Simulation summary

According to DFT-r2SCAN, rhombohedral ordered Hf$_{0.2}$Ti$_{0.8}$P (space group R$\bar{3}$m) has a density of 5.45 g/cm^3, a decomposition energy (negative if stable) of 34 meV atom⁻¹, a cohesive energy (E$_{coh}$) of 5.51 eV atom⁻¹ and a density of states at the Fermi level of 0.62 per eV per atom.
According to DFT-r2SCAN, Mn2MoAl (space group Fm-3m) has a largest atom-resolved magnetic moment of 3.39 Bohr magnetons, a magnetisation μ$_{0M}$ of 1.07 T, an unsigned degree of spin polarisation at E$_{F}$ of 15 % and an energy gain of the FM state over the most stable alternative spin configuration of 63.2 meV per magnetic atom.
According to DFT-r2SCAN, orthorhombic NNbTa$_{2}$ (space group C222$_{1}$) has an enthalpy of formation of -0.8 eV atom⁻¹.
At the DFT-r2SCAN level, 211 MAX phase AlCTa$_{2}$ shows a density of 11.65 g/cm^3 and a density of states at the Fermi level of 0.309 per eV per atom. Measurements on it find a density of 11.46 g/cm³.
According to r²SCAN linear response, Ca2CuO2Cl2 (space group I4/mmm) has a magnon bandwidth from linear-response theory of 535 meV, a Weiss constant θ from linear-response J$_{ij}$ of -274 K, a spin-wave speed c from linear-response exchange parameters of 171.1 km/s and a mean-field Néel temperature T_N from linear-response theory of 465 K. In experiments on Ca2CuO2Cl2 (I4/mmm), the highest magnon energy is 320 meV (at 15 K, by resonant inelastic x-ray scattering, on a single crystal).
According to PBE0, rhombohedral CrF$_{6}$Fe (space group R$\bar{3}$) has an enthalpy of formation of -2.9 eV atom⁻¹.
According to DFT-HSE06, monoclinic copper germanium selenide (space group Cc) has a theoretical band-gap energy of 0.5 eV. Measurements on Cu2GeSe3 (Cc) find a band gap of 0.81 eV (300 K, optical absorption edge).
At the r²SCAN+rVV10 level, monoclinic BiIMnSe$_{2}$ (space group C2/m) shows a theoretical band-gap energy of 1.5 eV.